How well do first-principles methods describe Na2Y2O(BO3)2 (P21/c)?

Volume
- calculated, DFT-r2SCAN: 11.43 Å³/atom
- expt.: 11.49 Å³/atom (diffraction)